Calculated properties

Q: What does DFT (LDA) give for monoclinic cobalt nickel silicide (CoNi3Si8) (space group C2/m) (+2% uniaxial deformation along [010])?
A: The theoretical band gap is 0.00 eV.

Task: estimate the DFT-r2SCAN result for tetragonal YCd4PO4 (space group P4/mmm) (biaxial ε∥ = +2.4%, (001) plane).
Answer: theoretical band gap 0.42 eV

In the lab, WSSe (P3m1) shows an optical gap of 1.89 eV (film, 1 layer, 4 K, reflectance contrast and photoluminescence).
Q: What does DFT (LDA) give for 2H-WSSe?
A: The theoretical band gap is 0.75 eV.

Q: What does TPSS give for cubic BiTe (bismuth monotelluride) (space group Fm-3m) (biaxial ε∥ = +1.5%, (110) plane)?
A: The theoretical band gap is 0.00 eV.

Q: What does PBEsol+SOC give for cubic Li-Mg-In compound LiMgIn2 (space group F-43m)?
A: The theoretical band gap is 0.00 eV.

Task: estimate the optB88-vdW result for tetragonal ordered Sc0.25In0.5Al0.25N (space group P4mm) (+2.4% uniaxial deformation along [110]).
Answer: theoretical band gap 0.43 eV

Task: estimate the HSE06+D3(BJ) result for monoclinic ordered Ge1.5Si1.5N4 (space group Cc).
Answer: theoretical band gap 4.96 eV

Q: What does DFT-HSE06 give for monoclinic GeSiN2O (space group Cm) (biaxial ε∥ = -1.5%, (100) plane)?
A: The theoretical band gap is 5.47 eV.

In the lab, W0.5Mo0.5SSe (alloy, P63/mmc) shows an optical gap of 1.74 eV (nanostructure, UV-Vis absorbance).
Q: What does GFN1-xTB (tight binding) give for monoclinic ordered W0.5Mo0.5SSe (space group Pm)?
A: The theoretical band gap is 1.33 eV.

Task: estimate the HSE06@PBE result for tetragonal ordered InCl0.5Br0.5 (space group P4/mmm).
Answer: theoretical band gap 1.70 eV

Q: What does DFT-HSE06 give for rhombohedral GeSc2TiO6 (space group R3)?
A: The theoretical band gap is 2.69 eV.

Task: estimate the vdW-DF-cx result for rhombohedral zirconium niobium carbide (Zr3NbC4) (space group R-3m) (-1.2% uniaxial deformation along [1-100]).
Answer: theoretical band gap 0.00 eV

Task: estimate the r2SCAN0 result for LiLa4AgO8 (space group Cmmm).
Answer: theoretical band gap 3.58 eV

Q: What does DFT-PBEsol give for K2Ge2PSb (space group P3m1)?
A: The theoretical band gap is 0.00 eV.

Task: estimate the DFT-PBEsol result for orthorhombic tungsten molybdenum oxide (W2MoO9) (space group Cmmm) (-2.25% uniaxial deformation along [010]).
Answer: theoretical band gap 0.26 eV

Q: What does DFT-PBE give for tetragonal scandium cobalt silicide (ScCo2Si2) (space group I4/mmm)?
A: The theoretical band gap is 0.00 eV.

Q: What does DFT (LDA) give for cubic gallium telluride (Ga3Te) (space group Fm-3m)?
A: The theoretical band gap is 0.00 eV.

Task: estimate the DFT-r2SCAN result for tetragonal V-Rh-Sn compound VRh2Sn (space group I4/mmm) (biaxial ε∥ = -0.5%, (001) plane).
Answer: theoretical band gap 0.00 eV

Experiment gives GaSb (zinc blende, F-43m) a band gap of 0.72 eV (300 K, optical absorption).
Q: What does DFT-PBEsol give for rhombohedral GaSb (gallium antimonide) (space group R-3m)?
A: The theoretical band gap is 0.00 eV.

Q: What does PBE+D3(BJ) give for tetragonal Cu-Au-Sn compound CuAuSn (space group I4/mmm)?
A: The theoretical band gap is 0.00 eV.

Q: What does DFT-PBE give for rhombohedral hafnium vanadium nitride (Hf3V2N5) (space group R-3m) (constrained to the Hf3Ti2N5 lattice)?
A: The theoretical band gap is 0.00 eV.

Q: What does HSE06@PBE give for a two-dimensional structure of Be2SnSe6O?
A: The theoretical band gap is 2.28 eV.

Task: estimate the PBE0 result for hexagonal Cs2YAsSe (space group P-6m2) (remark: doubtful: the step to a band edge, which was taken from another method's bands, may not hold here).
Answer: theoretical band gap 1.18 eV

Task: estimate the GW (G0W0 from PBE) result for trigonal calcium magnesium telluride (CaMgTe2) (space group P3m1).
Answer: theoretical band gap 3.59 eV